{"formula": "SnGe3C2", "sg": "No. 156", "case": "pressurized to 2.5 GPa", "xc": "r2SCAN", "density of states within about 0.2 eV of the Fermi level [states/eV per atom]": 0.123}
{"formula": "MnPt2Ni2", "sg": "No. 12", "xc": "PBEsol", "remark": "not the ground state", "lowest optical phonon at the zone centre (negative if imaginary) [cm⁻¹]": 116.4}
{"formula": "RhAsSe", "sg": "No. 198", "case": "under biaxial strain of +1.5% in the (111) plane, other dimensions fixed", "xc": "vdW-DF", "theoretical smallest direct gap [eV]": 1.330}
{"formula": "Ba2ZnF6", "sg": "P-3m1", "case": "-1.5% uniaxial strain along [0001]", "xc": "N12", "mean electronic relative permittivity": 2.560, "long-wavelength refractive index (mean over directions)": 1.600, "birefringence (extraordinary less ordinary index)": -0.001}
{"formula": "RbLaAu2Br6", "sg": "R3", "case": "on the lattice of RbLaIn2Br6", "xc": "r2SCAN", "mean electronic relative permittivity": 3.181, "long-wavelength refractive index (mean over directions)": 1.784, "birefringence (extraordinary less ordinary index)": -0.124}
{"formula": "Y2Pt3PdZn2", "sg": "P3m1", "xc": "rev-vdW-DF2", "density of states within about 0.2 eV of the Fermi level [states/eV per atom]": 0.391}
{"formula": "TaRuCu4", "sg": "No. 216", "xc": "PBEsol", "density [g/cm³]": 11.97, "mean distance to the nearest neighbour [Å]": 2.492, "lattice constant a [Å]": 6.675, "mean distance from the Cu site to its 6 nearest neighbours [Å]": 2.360}
{"formula": "SnSi", "sg": "Amm2", "xc": "r2SCAN", "volume [Å³/atom]": 27.2}
{"formula": "TiCoSi", "sg": "No. 189", "xc": "rSCAN", "density of states within about 0.2 eV of the Fermi level [states/eV per atom]": 0.659}
{"formula": "TiHf2Ga", "sg": "P4/mmm", "xc": "r²SCAN-L", "volume [Å³/atom]": 18.6}
{"formula": "Zr2TiIr2In3", "sg": "No. 38", "xc": "PBEsol", "formation energy [eV/atom]": -0.59}
{"formula": "Sn3Ge2Si7", "sg": "No. 8", "xc": "PET-OMat-S (machine-learned potential)", "volume [Å³/atom]": 24.3}
{"formula": "Li2TlInI4", "sg": "P2/m", "xc": "PBEsol", "remark": "without LO-TO splitting", "highest zone-center phonon [cm-1]": 212}
{"formula": "TaVCo2Sb2", "sg": "P-4m2", "xc": "r2SCAN", "volume [Å³/atom]": 17.1}
{"formula": "Rb3AgI4", "sg": "No. 65", "xc": "PBEsol", "volume [Å³/atom]": 43.2}
{"formula": "Sr2H3F", "sg": "No. 224", "xc": "r2SCAN", "formation energy [eV/atom]": -1.54}
{"formula": "rock-salt ScN", "sg": "No. 225", "case": "under uniaxial strain of +4.5% in the [111] direction", "xc": "LDA", "density of states within about 0.2 eV of the Fermi level [states/eV per atom]": 0.037, "energy relative to the unstrained cell [meV/atom]": 28.31, "uniaxial stress, positive in tension [GPa]": 18.76}
{"formula": "BiTeBr", "sg": "No. 11", "xc": "HSE06+D3", "remark": "without LO-TO splitting", "highest zone-center phonon [cm-1]": 159, "experimental value": "BiTeBr (ambient-pressure layered phase, BiTeI type, P3m1): highest zone-centre phonon = 152 cm⁻¹ (single crystal, 300 K, Raman spectroscopy)"}
{"formula": "TaRh2In", "sg": "No. 225", "xc": "HSE06", "theoretical band gap [eV]": 0.00}
{"formula": "Be2ZnSe3", "sg": "Cc", "xc": "TASK", "theoretical smallest direct gap [eV]": 4.276}
{"formula": "Sr4P2BrI", "sg": "No. 166", "xc": "r²SCAN+SOC", "theoretical smallest direct gap [eV]": 1.997}
{"formula": "Sr4ZnCdBi4", "sg": "No. 8", "case": "+3.6% isotropic strain within the (001) plane", "xc": "PBEsol", "remark": "without LO-TO splitting", "highest zone-center phonon [cm-1]": 154}
{"formula": "PdSi2", "sg": "No. 225", "xc": "GAM", "formation energy [eV/atom]": -0.13}
{"formula": "ZnSnBi2", "sg": "No. 122", "case": "under uniaxial strain of -1.5% in the [001] direction", "xc": "HISS", "volume [Å³/atom]": 33.9}